{"formula": "PdTe2", "sg": "P-3m1", "case": "+0.75% shear strain between [0001] and [1-100]", "lab value": "unstrained PdTe2 (P-3m1): band gap = 0 eV (a metal, no gap)", "xc": "r²SCAN+SOC", "computed energy gap [eV]": 0.00}